DFT results

| Formula | Space group | Case | Theory | Remark | Result | measured |
|---|---|---|---|---|---|---|
| ordered YGaAl0.5In0.5N3 | P1 | P1 order with 50% unlike pairs | GGA-PBE | - | volume per atom 14.1 Å^3/atom | - |
| MgZr2As3Cl | P4/mmm | - | r²SCAN | - | D(E) averaged from about 0.2 eV below to about 0.2 eV above EF 0.238 states/eV per atom; GH 48.75 GPa; E_VRH 123.0 GPa; single-crystal elastic constant C11 150.3 GPa; single-crystal elastic constant C12 80.27 GPa; single-crystal elastic constant C13 29.54 GPa | - |
| 2H-CuInO2 | - | -3.6% biaxial strain in the (0001) plane, other dimensions held | MACE-MPA-0 (machine-learned potential) | - | energy relative to the unstrained structure 27.02 meV per atom; mean biaxial stress (tension positive) -9.249 GPa | - |
| GeBi3SbS7 | P3m1 | - | DFT-LDA | - | computed smallest direct gap 0.429 eV | - |
| L12 Pt3Zn | - | - | GGA-PBE | doubtful | ⟨vF⟩ 3.846 10⁵ m/s | - |
| SnTe2 | - | sheet | r²SCAN | - | valence band maximum below the vacuum level 5.39 eV | - |
| ordered Ni3Ga0.5Al0.5 | P4/mmm | -2% biaxial strain in the (001) plane | PET-OMat-S (machine-learned potential) | - | energy relative to the unstrained structure 6.341 meV per atom; mean biaxial stress (tension positive) -4.755 GPa | - |
| LiICl2 | R-3m | at 3 GPa | DFT-LDA | - | computed energy band gap 0.95 eV | - |
| Cu2TlS2 | I4/mmm | - | GGA-PBE | - | mass per unit volume 6.637 g/cm³; mean nearest-neighbour distance 2.558 Å; a 3.797 Å; unit cell dimension c 13.73 Å; mean Cu-site bond distance (CN = 4) 2.355 Å | a = 3.777, c = 13.379 Å |
| ordered Cd0.5Zn0.5WO4 | P2 | +1.2% uniaxial strain along [100] | GGA-PBEsol | - | energy relative to the unstrained structure 0.580 meV per atom; uniaxial stress σ (positive in tension) 1.538 GPa | - |
| ordered Mg0.2Hg0.2Zn0.6Se | R3m | - | GGA-PBE | - | CBM effective mass 0.06 m₀ | - |
| TiTaNb2N4 | P2/m | at 2.5 GPa | PET-OMAD-S (machine-learned potential) | - | volume per atom 10.1 Å^3/atom | - |
| hexagonal Ni2In | P63/mmc | at 4 GPa | GGA-PBE | - | volume per atom 13.7 Å^3/atom | Ni2In (P63/mmc) at ambient pressure: volume = 12.97 Å³/atom (diffraction) |
| Mg3Ag13 | P4mm | -3% biaxial strain in the (001) plane | GGA-PBEsol | - | a 3.947 Å; unit cell dimension c 16.95 Å; mass per unit volume 9.278 g/cm³; mean nearest-neighbour distance 2.791 Å; minimum first-shell distance around Mg 2.791 Å; largest Mg–ligand distance in the first coordination shell 2.926 Å | - |
| Hf2GeTiO8 | P-4m2 | - | GGA-PBE | - | E_f -2.68 eV/atom | - |
| CuPt-ordered InGaAs2 | R3m | - | GGA-PBE | - | E_f -0.27 eV/atom | - |